Computed values

At the GGA-PBE level, a two-dimensional (2D) nanosheet of WMoO6 (biaxial strain ε_∥ = +3%) shows a mean distance to the nearest neighbour of 1.824 Å, a height between the outermost atoms of 6.282 Å, a shortest distance from W to its first shell of neighbours of 1.689 Å and a longest distance from W to its first shell of neighbours of 1.982 Å.

According to GGA-PBEsol, vacancy-ordered double perovskite Cs2TiCl6 (under 1.5 GPa pressure) has a volume of 27 Å³/atom. As measured, Cs2TiCl6 (Fm-3m) at ambient pressure has a volume of 29.64 Å³/atom (diffraction).

At the MACE-MPA-0 (machine-learned potential) level, Bi2TiAlO6 in No. 146 shows a bulk modulus of 114 GPa.

According to GGA-PBE, RbScO2 in No. 194 (-1.5% biaxial strain parallel to (0001)) has an electron effective mass of 0.65 m_e.